DFT results

| Formula | Symmetry | Case | Method | Driving force to decompose in water at pH 7 and 0 V [eV per atom] | Share of its atoms other than O and H that dissolve or leave as gas at pH 7 and 0 V [%] | Volume of the solids with oxygen that it turns into at pH 7 and 0 V, over its own |
|---|---|---|---|---|---|---|
| As<sub>5</sub>GeNi<sub>3</sub> | Pmn2<sub>1</sub> | pH: 7 | a Pourbaix diagram (r2SCAN, with tabulated energies of ions and oxides) | 0.06 | 11 | 0.0 |